DFT results

formula; symmetry; system; functional; result; expt.
InAl3Ti2N6; P1; -; PBEsol; "onset energy of strong light absorption (abs. coeff. 10/μm) 0.481 eV; reflectance (589 nm) 17.33 %; n at 589 nm 2.237; extinction coefficient κ (λ = 589 nm) 0.588; n at 193 nm 1.665; extinction coefficient κ (λ = 193 nm) 1.783"; -
BiNbO4; Cmc21; -1% uniaxial strain along [010]; r2SCAN; volume per atom 13.8 Å^3/atom; unstrained BiNbO4 (P-1): volume 13.55 Å³/atom (diffraction)